First-principles data

According to DFT (PBE), the (100) surface of Cu3BrI2 in Imm2 (8.5 Å film) has a mean NN distance of 2.485 Å, a film thickness measured between the outermost atomic centers of 6.800 Å and a shortest interatomic distance of 2.399 Å.
At the MEAM (force field) level, the hcp aluminum(0001) surface in P63/mmc (11.7 Å film) shows a surface energy of 0.55 J m⁻². Experiment gives Al (Fm-3m) a mean surface energy of 0.98 J/m².
According to HSEsol, Cd2F9K3Mg in P-3m1 (remark: doubtful: it includes the strain energy of another functional's geometry) has a mixing energy relative to KMgF3 and KCdF3 in the Pm-3m structure of 1.121 meV atom⁻¹.
At the DFT (PBE) level, ordered Ga0.5Al0.5As0.5Sb0.5 in P3m1 (remark: doubtful: it includes the strain energy of another functional's geometry) shows a ΔEf of -0.24 eV per atom.
According to DFT (PBEsol), the fluorite-type strontium fluoride(111) surface (9.9 Å film) has a surface energy of 0.38 J m⁻². In experiments on the (111) surface of SrF2 (Fm-3m), the surface energy is 0.356 J/m² (single crystal, (111) face, cleavage).
According to PBE+D3(BJ), a two-dimensional crystal of 6R-tantalum diselenide (2 layers) (remark: doubtful) has a work function Φ of 5.36 eV. As measured, TaSe2 (P63/mmc) has a work function of 5.5 eV (film, 4 layers, in-situ ultraviolet photoemission).
At the DFT (r2SCAN) level, Si substituting for As in SrCo2As2 in I4/mmm (25% Si) shows a density of states N(E) averaged over approximately EF ± 0.4 eV of 0.517 states/eV per atom, a spin polarization ratio near the Fermi energy of 13.13 %, a total spin moment per cell of 2.86 μ_B and a largest atomic spin magnetic moment of 0.755 μ_B.
According to DFT (PBE), the (100) surface of Ru2GeSi in P21 (14.3 Å film) has a work function Φ of 4.61 eV.
According to DFT (PBE), the (100) surface of Co2GeSi in P21 (18.1 Å film) has a surface energy of 1.45 J m⁻².
At the DFT (PBE) level, Pb substituting for Sn in Ni3Sn in P63/mmc (1 in 6) (remark: doubtful: it includes the strain energy of another functional's geometry) shows a substitution energy E_sub of 1.16 eV.
At the revPBE level, the O4RuTi(010) surface in Cmmm (13.3 Å film) shows a work function Φ of 5.74 eV.
According to DFT (PBE), the AsPTa(001) surface in P2/m (4.0 Å film) has a work function Φ of 4.25 eV.